Calculated properties

Q: What does r²SCAN give for delafossite CuGaO2 (space group R-3m) (+0.75% uniaxial strain along [11-20])?
A: The elastic strain energy is 0.370 meV per atom and the uniaxial stress σ (positive in tension) is 1.612 GPa.

Q: What does r²SCAN give for C2Cr3N4Nb3 (space group No. 156)?
A: The volume per atom is 10.0 Å³/atom.

Q: What does MACE-MPA-0 (machine-learned potential) give for AlLaO6P2 (space group No. 166)?
A: The lowest ω_opt(Γ) (< 0 if imaginary) is -57.09 1/cm.

Q: What does LDA give for ScTiZr6 (space group No. 187)?
A: The calculated band gap is 0.00 eV.

Task: estimate the HLE17 result for Cr2O3 (space group No. 71) (spins up-up-down).
Answer: total magnetic moment per atom 0.40 μB per atom

Task: estimate the MACE-MPA-0 (machine-learned potential) result for Li2Na2O2S2Ti (space group No. 12).
Answer: formation energy -1.67 eV atom⁻¹

Task: estimate the PET-OMat-S (machine-learned potential) result for Al3S4 (space group No. 12).
Answer: bulk modulus B 63 GPa

Q: What does r²SCAN give for YLaAl4 (space group F-43m)?
A: The volume per atom is 21.3 Å³/atom.

Task: estimate the r²SCAN result for IrPt4Al5 (space group P4/mmm).
Answer: volume per atom 14.2 Å³/atom

Q: What does GGA-PBEsol give for Ag4Al3Co (space group No. 160) (spins ferromagnetic)?
A: The formation energy is -0.11 eV atom⁻¹.

Q: What does MACE-MPA-0 (machine-learned potential) give for S4Sn3Te4Zr (space group No. 5)?
A: The formation energy is -0.49 eV atom⁻¹.

Q: What does r²SCAN give for Li2BeSiTe4 (space group P1) (+4.5% biaxial strain in the (001) plane)?
A: The calculated band gap is 0.94 eV.

Q: What does SOGGA11 give for GaNi4SbSn2 (space group No. 139)?
A: The D(E) averaged from about 0.2 eV below to about 0.2 eV above E_F is 0.729 states/eV per atom.

Q: What does HISS give for BaO2Pb (space group No. 123)?
A: The calculated E_g^dir is 1.493 eV, the m_h* (harmonic average over directions) is 0.212 mₑ, the polycrystalline shear modulus in the Voigt-Reuss-Hill approximation is 43.10 GPa, the Hill-averaged Young's modulus is 111.9 GPa, the C11 is 143.2 GPa and the C12 is 71.60 GPa.

Task: estimate the PET-MAD-S 1.6 (machine-learned potential) result for In4HgTe3 (space group P2/c).
Answer: volume per atom 29.9 Å³/atom

Task: estimate the r²SCAN result for Ag2AuBi6Pd (space group No. 3).
Answer: density ρ 11.06 g cm⁻³, mean distance to the closest neighbouring atom 2.879 angstrom, unit-cell edge length a 6.438 angstrom, unit-cell parameter b 6.737 angstrom, length of lattice vector c 6.812 angstrom and conventional unit cell angle β 115.7 deg

Q: What does GGA-PBEsol give for LiRuSe3 (space group No. 148)?
A: The volume per atom is 19.1 Å³/atom.

Task: estimate the LDA result for β-Br3CsPb (-1% uniaxial strain along [001]).
Answer: m_h* (harmonic average over directions) 0.218 mₑ
Experiment gives unstrained Br3CsPb (Pnma) a hole mass of 0.24 m_e (single crystal, angle-resolved photoelectron spectroscopy).

Q: What does GGA-PBEsol give for SiSe2 (space group P21/c)?
A: The m_h* (harmonic average over directions) is 1.084 mₑ.

Q: What does GGA-PBEsol give for FePb4 (space group No. 124) (on the lattice of FeSn4)?
A: The D(E) averaged from about 0.4 eV below to about 0.4 eV above E_F is 0.663 states/eV per atom, the spin polarisation in the vicinity of the Fermi level is -20.77 %, the C11 is 91.05 GPa, the C12 is 14.10 GPa, the C13 is 99.47 GPa and the C33 is 131.8 GPa.

Task: estimate the GGA-PBEsol result for Ge2NpRu2 (space group No. 139).
Answer: total magnetic moment per atom 0.72 μB per atom

Task: estimate the r²SCAN result for Hf3Mo4N7 (space group C2/m).
Answer: average Mo-site bond length (6 nearest neighbors) 2.258 angstrom

Task: estimate the GGA-PBEsol result for BiSbO4 (space group Cmc21).
Answer: volume per atom 13.3 Å³/atom
Experimentally, BiSbO4 (C2/c) has a volume of 12.86 Å³/atom (293 K, diffraction).

Q: What does r²SCAN give for Ga4Ti3 (space group No. 71) (+2% uniaxial strain along [100])?
A: The volume per atom is 15.9 Å³/atom.